{"compound": "CuZnSeCl", "space_group": "Pmmn", "method": "HSE06+D3", "theoretical lowest direct bandgap [eV]": 1.26, "theoretical band gap with SOC [eV]": 1.25, "crystallographic density Dx [g/cc]": 4.99, "formation energy with respect to competing phases [meV atom⁻¹]": 84}
{"compound": "trigonal CsNbTeO6", "space_group": "No. 149", "method": "HSE", "theoretical lowest direct bandgap [eV]": 3.62, "crystallographic density Dx [g/cc]": 4.53, "formation energy with respect to competing phases [meV atom⁻¹]": 79}
{"compound": "rhombohedral Tl2BaO2", "space_group": "No. 166", "method": "HSE", "theoretical lowest direct bandgap [eV]": 2.53, "theoretical band gap with SOC [eV]": 2.28}
{"compound": "rhombohedral Ba9Sc2Si6O24", "space_group": "No. 148", "method": "HSE", "theoretical lowest direct bandgap [eV]": 6.42}
{"compound": "tetragonal ordered GaSb0.5P0.5", "space_group": "No. 122", "method": "HSE", "theoretical lowest direct bandgap [eV]": 1.71, "theoretical band gap with SOC [eV]": 1.51}
{"compound": "monoclinic K2TiCl4", "space_group": "No. 15", "method": "r2SCAN+U", "theoretical lowest direct bandgap [eV]": 2.18}
{"compound": "Al3AsS3", "space_group": "Pmn21", "method": "HSE", "theoretical lowest direct bandgap [eV]": 2.43}
{"compound": "tetragonal NiSc2RuTe2", "space_group": "No. 122", "method": "HSE", "theoretical lowest direct bandgap [eV]": 1.04, "theoretical band gap with SOC [eV]": 0.67}
{"compound": "orthorhombic iron disilicide", "method": "HSE", "theoretical lowest direct bandgap [eV]": 1.69, "lab value": "smallest direct gap = 0.87 eV (β, 77 K, optical measurements)"}
{"compound": "tetragonal TlGa3As4", "space_group": "No. 121", "method": "HSE", "theoretical lowest direct bandgap [eV]": 0.60, "theoretical band gap with SOC [eV]": 0.47}
{"compound": "cubic KBa3SiS3", "space_group": "No. 217", "method": "HSE", "theoretical lowest direct bandgap [eV]": 2.03, "theoretical band gap with SOC [eV]": 1.93}
{"compound": "tetragonal yttrium oxytelluride (Y2O2Te)", "space_group": "No. 139", "method": "HSE", "theoretical lowest direct bandgap [eV]": 3.06, "theoretical band gap with SOC [eV]": 1.65}
{"compound": "beta-Ge3N4", "space_group": "P63/m", "method": "HSE", "theoretical lowest direct bandgap [eV]": 3.62}
{"compound": "Na3NbO4", "space_group": "P2/c", "method": "HSE", "theoretical lowest direct bandgap [eV]": 5.62, "theoretical band gap with SOC [eV]": 5.55}
{"compound": "tetragonal zinc germanium nitride (ZnGeN2)", "space_group": "No. 115", "method": "HSE", "theoretical lowest direct bandgap [eV]": 2.50, "theoretical band gap with SOC [eV]": 2.50, "lab value": "ZnGeN2 (Pna21): band gap = 3.3 eV (approximate value), band gap = 3.4 eV (direct)"}
{"compound": "orthorhombic Cs4SnSe4", "space_group": "No. 62", "method": "HSE", "theoretical lowest direct bandgap [eV]": 2.74, "theoretical band gap with SOC [eV]": 2.66}
{"compound": "MgCd2ZnTe4", "space_group": "I-4", "method": "HSE", "theoretical lowest direct bandgap [eV]": 2.14, "theoretical band gap with SOC [eV]": 1.85}
{"compound": "orthorhombic lanthanum titanium oxynitride (LaTiO2N)", "space_group": "No. 24", "method": "HSE", "theoretical lowest direct bandgap [eV]": 2.32, "theoretical band gap with SOC [eV]": 2.28}
{"compound": "clinoenstatite (magnesium metasilicate)", "space_group": "No. 14", "method": "HSE", "theoretical lowest direct bandgap [eV]": 6.72, "lab value": "MgSiO3 (enstatite, Pbca): band gap = 8.8 eV (300 K, normal-incidence specular reflectance)"}
{"compound": "X2-LSO", "space_group": "No. 15", "method": "HSE", "theoretical lowest direct bandgap [eV]": 6.25, "lab value": "optical gap = 6.6 eV (8 K)"}
{"compound": "rhombohedral ordered Cd0.5Zn0.5GeO3", "space_group": "No. 148", "method": "HSE", "theoretical lowest direct bandgap [eV]": 4.00, "theoretical band gap with SOC [eV]": 3.82}
{"compound": "FeGaAlSe4", "space_group": "I-4", "method": "HSE", "theoretical lowest direct bandgap [eV]": 2.82, "theoretical band gap with SOC [eV]": 2.77}
{"compound": "PbHfO3", "space_group": "Pnma", "method": "HSE", "theoretical lowest direct bandgap [eV]": 3.38, "lab value": "PbHfO3 (perovskite, Pbam): band gap = 3.4 eV (optical measurement)"}
{"compound": "monoclinic Li6TlSn8Br24", "space_group": "No. 5", "method": "HSEsol", "theoretical lowest direct bandgap [eV]": 1.78, "theoretical band gap with SOC [eV]": 1.75, "crystallographic density Dx [g/cc]": 4.24, "formation energy with respect to competing phases [meV atom⁻¹]": 56}
{"compound": "monoclinic Ac4Ga2PN5", "space_group": "No. 15", "method": "HSE", "theoretical lowest direct bandgap [eV]": 2.08, "theoretical band gap with SOC [eV]": 1.82}
{"compound": "tetragonal Li2SiN2", "space_group": "No. 122", "method": "HSE", "theoretical lowest direct bandgap [eV]": 6.00}
{"compound": "monoclinic Ge2B2O5", "space_group": "No. 15", "method": "HSE", "theoretical lowest direct bandgap [eV]": 4.67, "theoretical band gap with SOC [eV]": 4.44, "crystallographic density Dx [g/cc]": 2.57, "formation energy with respect to competing phases [meV atom⁻¹]": 92}
{"compound": "Ag3TaO4", "space_group": "C2/c", "method": "HSE", "theoretical lowest direct bandgap [eV]": 2.88, "theoretical band gap with SOC [eV]": 2.69}
{"compound": "rhombohedral Cs9Ag3As2I6", "space_group": "No. 166", "method": "HSE", "theoretical lowest direct bandgap [eV]": 2.59, "theoretical band gap with SOC [eV]": 2.25}
{"compound": "trigonal Na3Ge5TaO14", "space_group": "No. 150", "method": "HSE", "theoretical lowest direct bandgap [eV]": 4.70, "theoretical band gap with SOC [eV]": 4.49}
{"compound": "cubic lithium pertechnetate (LiTcO4)", "space_group": "No. 216", "method": "HSEsol", "theoretical lowest direct bandgap [eV]": 5.47, "theoretical band gap with SOC [eV]": 5.31, "crystallographic density Dx [g/cc]": 1.93, "formation energy with respect to competing phases [meV atom⁻¹]": -172}
{"compound": "Bi2SiO5", "space_group": "Cmc21", "method": "HSE", "theoretical lowest direct bandgap [eV]": 4.06, "theoretical band gap with SOC [eV]": 3.73, "crystallographic density Dx [g/cc]": 7.74, "formation energy with respect to competing phases [meV atom⁻¹]": 22}